Calculated properties

At the SevenNet-l3i5 (machine-learned potential) level, LaNaO4V in I4mm shows a volume of 13 Å³ per atom.

According to PET-OMat-S (machine-learned potential), Co3Cu4 in R-3m (+3% (0001) biaxial strain) has a volume of 12 Å³ per atom.

At the CHGNet 0.3.0 (machine-learned potential) level, Bi in C2/m (remark: doubtful) shows a volume of 34 Å³ per atom. Experimentally, Bi (R-3m) has a volume of 35.07 Å³/atom (78 K, diffraction).

According to PBEsol, Pt in Fm-3m has a volume of 15 Å³ per atom. In experiments on it, the volume is 15.09 Å³/atom (diffraction).

According to PBE+D3(BJ), MoNbSe4 in P-6m2 has a volume of 20 Å³ per atom.

At the PBE level, B2 CuZr (+3% (111) biaxial strain) shows a volume of 18 Å³ per atom.

According to r2SCAN, AuCu3Sn4 in Pmma (+2% biaxial strain in the (001) plane) has a volume of 20 Å³ per atom.

At the PBEsol level, SrMnSbF in P4/nmm (-0.75% biaxial strain in the (001) plane) shows a volume of 21 Å³ per atom.